formula & symmetry & case & measured & method & remark & result \\
\hline
ScAlN2 & C2/m & Si substituting for Al (site 2 of 2), 1 in 6 & - & PBE & - & calculated widest gap near the Fermi level 1.166 eV; calculated gap between filled and empty levels 0.000 eV \\
In$_4$Se$_3$S & - & $\mathrm{Cd_{In}}$ (site 4 of 4) in a sheet, 12.5% Cd-doped & - & r²SCAN & - & calculated widest gap near the Fermi level 1.482 eV; calculated gap between filled and empty levels 0.218 eV \\
WZ aluminum arsenide & - & $\mathrm{Sn_{Al}}$, sublattice concentration 1/18 & undoped AlAs (phase not stated): band gap = 2.24 eV (4 K) & PBEsol & - & calculated widest gap near the Fermi level 1.065 eV; calculated gap between filled and empty levels 0.000 eV \\
cesium hexafluoroplatinate(IV) & Fm$\bar{3}$m, cubic & $\mathrm{O_{F}}$, 16.7% O-doped & - & PBEsol & - & calculated widest gap near the Fermi level 1.409 eV; calculated gap between filled and empty levels 0.000 eV \\
α-Si3N4 & P31c & C substituting for N (site 2 of 4), 1 in 16 & undoped Si3N4 (P31c): optical gap = 5.6 eV (powder, diffuse reflectance edge) & revTPSS & doubtful & calculated widest gap near the Fermi level 2.273 eV \\
Mg$_2$ZnO$_3$ & P$\bar{3}$m1, trigonal & $\mathrm{F_{O}}$ (next to 3 Mg and 3 Zn), sublattice concentration 1/12 & - & PBE+D4 & - & calculated widest gap near the Fermi level 2.181 eV; calculated gap between filled and empty levels 0.000 eV \\
GaAl$_4$As$_5$ & Cm, monoclinic & $\mathrm{S_{As}}$ (next to 3 Al and 1 Ga), sublattice concentration 1/15 & - & PBEsol & - & calculated widest gap near the Fermi level 1.317 eV; calculated gap between filled and empty levels 0.000 eV \\
SnZnS$_2$ & - & $\mathrm{In_{Sn}}$ in a sheet, 25% In-doped & - & PBE+D3(BJ) & doubtful: the moment doesn't fit the electron count, so bands are partly filled on this k-mesh & calculated widest gap near the Fermi level 1.082 eV; calculated gap between filled and empty levels 0.000 eV \\